Calculated properties

PtAg2 (P2/m) was studied in DFT (r2SCAN), where its average volume per atom equals 16.5 Å^3/atom.
CaLa<sub>2</sub>Pd<sub>2</sub> (P4/mbm) was studied in DFT (r2SCAN), where its average volume per atom equals 27.1 Å^3/atom.
NiMn (P2/m) was studied in DFT-PBEsol (remark: doubtful), where its average volume per atom equals 10.8 Å^3/atom. In experiments on NiMn (P4/mmm), the volume is 11.89 Å³/atom (diffraction).
Within SCAN+rVV10, HfZr<sub>2</sub>S<sub>6</sub> (P-31m) is found to have an average volume per atom of 22.7 Å^3/atom.
Au<sub>2</sub>AgZn (R-3m) was studied in SevenNet-l3i5 (machine-learned potential), where its average volume per atom equals 17.5 Å^3/atom.
Within rSCAN, SrAlO<sub>3</sub> (Pm-3m) is found to have an average volume per atom of 10.9 Å^3/atom.
Nb<sub>3</sub>VCr<sub>2</sub>Co<sub>2</sub> (I4mm) was studied in BEEF-vdW, where its average volume per atom equals 14.0 Å^3/atom.
YFe4Ge2 (P42/mnm) was studied in PET-OMat-S (machine-learned potential), where its average volume per atom equals 13.8 Å^3/atom.
Ga<sub>2</sub>Al<sub>10</sub>As<sub>3</sub>P<sub>5</sub>Sb<sub>4</sub> (Cm) was studied in DFT (r2SCAN), where its average volume per atom equals 23.9 Å^3/atom.
Within PET-OMat-S (machine-learned potential), HfZrCoSi<sub>2</sub> (C2/m) is found to have an average volume per atom of 15.8 Å^3/atom.
Ni<sub>4</sub>CuAuAl<sub>10</sub> (C2) was studied in DFT (r2SCAN), where its average volume per atom equals 13.5 Å^3/atom.
HgAs<sub>2</sub> (P-3m1) was studied in PET-OMAD-S+D3(BJ) (machine-learned potential), where its average volume per atom equals 21.1 Å^3/atom.
ordered Sr<sub>3</sub>As<sub>0.5</sub>P<sub>0.5</sub>Sb (Pmm2) was studied in optB88-vdW, where its average volume per atom equals 34.5 Å^3/atom.
Pd<sub>8</sub>Au (C2/m) was studied in GFN1-xTB (tight binding), where its average volume per atom equals 16.2 Å^3/atom.
LiCaGaF<sub>6</sub> (P312) was studied in r2SCAN+D3(BJ)-ATM+SOC, where its average volume per atom equals 12.0 Å^3/atom.
Within DFT (r2SCAN), Ti5ZnGa2 (I4/mmm) is found to have an average volume per atom of 15.8 Å^3/atom.
Within rVV10, Zr3TiTe8 (R-3m) is found to have an average volume per atom of 31.5 Å^3/atom.
Within DFT (r2SCAN), Ta<sub>2</sub>VC<sub>2</sub> (R-3m) is found to have an average volume per atom of 11.9 Å^3/atom.
UCuO4 (P21/c) was studied in MACE-MPA-0 (machine-learned potential), where its average volume per atom equals 13.4 Å^3/atom.
Within PET-MAD-S 1.6 (machine-learned potential), Ca<sub>2</sub>LaAlN (Cmmm) is found to have an average volume per atom of 24.4 Å^3/atom.
Within DFT (r2SCAN), AuCuNi$_{2}$Pb$_{4}$ (P2/m) is found to have an average volume per atom of 20.7 Å^3/atom.
Mg<sub>2</sub>HfPb (P4/mmm) was studied in DFT (r2SCAN), where its average volume per atom equals 21.7 Å^3/atom.
Within SevenNet-0 (machine-learned potential), HfWO4 (Cmmm) (remark: doubtful: it relaxed to a cell whose proportions differ from the given one's by over 8%) is found to have an average volume per atom of 12.5 Å^3/atom.
Ca<sub>2</sub>PdAgP<sub>2</sub> (Amm2) was studied in DFT (r2SCAN), where its average volume per atom equals 20.5 Å^3/atom.
Sr3Au2Sn2Pb2 (Cm) was studied in DFT (r2SCAN), where its average volume per atom equals 29.7 Å^3/atom.
VRu<sub>2</sub>Ni (P4/mmm) was studied in r2SCAN+rVV10, where its average volume per atom equals 12.5 Å^3/atom.
KAcSeTe (R3m) was studied in hybrid DFT (HSE06), where its average volume per atom equals 38.1 Å^3/atom.
ordered Y<sub>2</sub>NBr<sub>0.5</sub>Cl<sub>2.5</sub> (Cm) was studied in DFT (r2SCAN), where its average volume per atom equals 23.3 Å^3/atom.
Ta<sub>8</sub>Ga (Immm) was studied in PET-MAD-S 1.6 (machine-learned potential), where its average volume per atom equals 17.7 Å^3/atom.
Within DFT-PBEsol, SrTeV<sub>2</sub>O<sub>8</sub> (C2/m) is found to have an average volume per atom of 15.6 Å^3/atom. When SrTeV2O8 (P-1) is measured, the volume is 14.86 Å³/atom (293 K, diffraction).
Within DFT-PBEsol, Rb<sub>2</sub>PdSSe (Cm) is found to have an average volume per atom of 27.2 Å^3/atom.
Within r2SCAN+D3(BJ)-ATM, YAP (yttrium orthoaluminate) is found to have an average volume per atom of 10.1 Å^3/atom. In the lab, YAlO3 (P63/mmc) shows a volume of 12.34 Å³/atom (diffraction).